Simulation summary

r²SCAN gives Li8Ag5 (space group I-43m) a formation energy of -0.15 eV per atom.

the study of adsorption in HSE06 (starting from r²SCAN's structures) gives the (010) orthorhombic scandium(III) molybdate surface an adsorption energy of OH by HSE06 of 2.72 eV.

r²SCAN predicts that MnZrGe (space group P-62m) has a formation energy of -0.71 eV per atom.

r²SCAN gives GeNb2O6 (space group C2/c) a density of 5.16 g/cm³, an energy above competing phases of 22 meV/atom and a cohesive energy of 6.26 eV/atom.

r²SCAN gives the (230) CdCuAgSiS4 surface (space group Pc) (remark: perhaps lowered by a distortion) a surface energy of 0.38 J/m².

r²SCAN, against HSE06's band edges gives Cl at an interstitial site in MgB9N (space group R-3m) a defect's donor level, below the conduction-band bottom of 0.83 eV, a defect's acceptor level, above the valence-band top of 1.65 eV and a defect's deepest level, from the nearer band edge of 0.83 eV.

HSE gives BeZn3Se4 (space group P-43m) a formation energy of -0.87 eV per atom.

r²SCAN gives Cu3As (space group P63/mmc) a density of 8.60 g/cm³, an energy above competing phases of 59 meV/atom, a cohesive energy of 3.58 eV/atom and a states at Fermi level of 0.24 per eV per atom. Measurements on Cu3As (hexagonal) find a density of 8 g/cm³.

derived from HSE06, and from the study of self-trapping (r²SCAN, with the carrier's self-interaction removed), with any spin-orbit correction gives Ti3GeO8 (space group Cmmm) a calculated band gap, with any spin-orbit shift, less the depth of the self-trapped electron's level of 2.37 eV.

r²SCAN gives MnGe15Te8Se8 (space group P1) a shear modulus of 20 GPa and a Young's modulus of 49 GPa.

r²SCAN gives ordered PbSe0.25S0.75 (space group R-3m) a net magnetic moment of 0.00 μB per atom.

r²SCAN gives the (110) Au4Tm surface (space group I4/m) a work function of 4.79 eV.

r²SCAN+rVV10 predicts that CsSbI4 (space group C2/c) has a bulk modulus of 12 GPa.

r²SCAN+rVV10 gives Na2CN2 (space group C2/m) a density of 2.27 g/cm³, an energy above competing phases of -164 meV/atom and a cohesive energy of 4.52 eV/atom.

r²SCAN gives the (103) Zn8ScSi7Sb16 surface (space group I-4) a surface energy of 0.58 J/m².

a fit to the RPA's screening (on r²SCAN's bands) predicts that Cu2KAsS3 (space group P-1) has an inverse range of the screening of 1.24 Å⁻¹.

r²SCAN predicts that Nb3Tl2S6 (space group R32) has a bulk modulus of 58 GPa.

G0W0 from r²SCAN gives HgCaO2 (space group R-3m) (start: r²SCAN) a least direct gap by G0W0 from r2SCAN of 4.87 eV and an excess of the least direct gap over the band gap by G0W0 from r2SCAN of 0.44 eV.

HSE gives delta-strontium metasilicate a calculated least direct gap of 6.27 eV.

r²SCAN+rVV10 gives the (20-1) bismuth(III) telluride surface (space group C2/m) a surface energy of 0.14 J/m².

HSE gives SnTi3O8 (space group P2/m) a calculated least direct gap of 3.44 eV.

r²SCAN predicts that BiScO4 (space group Cmmm) has a shear modulus of 79 GPa and a Young's modulus of 205 GPa.

band alignment in G0W0 (on r²SCAN's bands) gives the (010) silicon monotelluride surface (space group Cmc21) an ionisation energy by G0W0 of 5.33 eV.

r²SCAN+rVV10 predicts that W17MnSe36 (space group Amm2) has a volume of 20.6 Å³ per atom.

r²SCAN gives Co10Ba3O17 (space group R-3m) a volume of 11.1 Å³ per atom. Measurements on it find a volume of 11.20 Å³/atom (296 K, diffraction).

r²SCAN+rVV10, against HSE06's band edges predicts that Na at an interstitial site in As2Se2S (space group C2/m) has a defect's donor level, below the conduction-band bottom of 0.20 eV, a defect's acceptor level, above the valence-band top of 0.91 eV and a defect's deepest level, from the nearer band edge of 0.20 eV.

r²SCAN gives Ga7Sr2Li (space group C222) a net magnetic moment of 0.00 μB per atom.

HSE06+D3 gives PbSbO2I (space group Cmcm) a net magnetic moment of 0.00 μB per atom.

r²SCAN predicts that hexagonal SnFe3 has an elongation of the equilibrium shape of 1.32, a flatness of the equilibrium shape of 1, a share of the equilibrium shape on its main form of face of 59 %, a mean surface energy of the equilibrium shape of 1.35 J/m², a formation energy of a 5 nm particle of 0.220 eV per atom and a sphericity of the equilibrium shape of 0.92.

r²SCAN+rVV10 gives marcasite iron ditelluride a net magnetic moment of 0.00 μB per atom.

r²SCAN gives Ag8Ca19N7 (space group Fm-3m) a bulk modulus of 48 GPa.

rev-vdW-DF2 gives nickel(II) perchlorate (space group R-3) a volume of 12.9 Å³ per atom.